DFT results

## rhombohedral In3Al4P7 (indium aluminum phosphide) (R3m)
PBEsol results
volume per atom: 22 Å^3/atom

## cubic V2MoFe intermetallic (F-43m)
PBEsol results
volume per atom: 13 Å^3/atom

## WNi4 (I4/m), +1.2% uniaxial strain along [110]
HSE06 results
volume per atom: 11 Å^3/atom
lab value: unstrained WNi4 (I4/m): volume = 11.67 Å³/atom (diffraction)

## wurtzite CdS, -2.25% uniaxial strain along [1-100]
LDA results
frequency of the lowest Γ-point optical mode (negative values denote imaginary frequencies): 37.97 cm^-1

## rhombohedral SnGe (tin germanide) (R-3m), +2% biaxial strain in the (0001) plane, other dimensions held
r2SCAN results
mean nearest-neighbour (NN) spacing: 2.660 angstrom
minimum first-shell distance around Sn: 2.670 angstrom
maximum distance from Sn to its first-shell neighbors: 2.784 angstrom

## monoclinic AlBInP3 (Cm), +2.4% uniaxial strain along [010], other dimensions held
PBEsol results
mean nearest-neighbour (NN) spacing: 2.158 angstrom
minimum first-shell distance around Al: 2.360 angstrom
maximum distance from Al to its first-shell neighbors: 2.379 angstrom

## rhombohedral Na2ZrCl6 (sodium zirconium chloride) (R-3)
rVV10 results
reciprocal of the direction-averaged inverse hole effective mass: 1.094 m0
Hill shear modulus: 8.85 GPa
E_Hill: 22.43 GPa
C11: 36.40 GPa
C12: 13.02 GPa

## trigonal CaAg2Se2 (calcium silver selenide) (P-3m1)
vdW-DF2 results
remark: without LO-TO splitting
highest optical phonon frequency at Γ: 168 cm^-1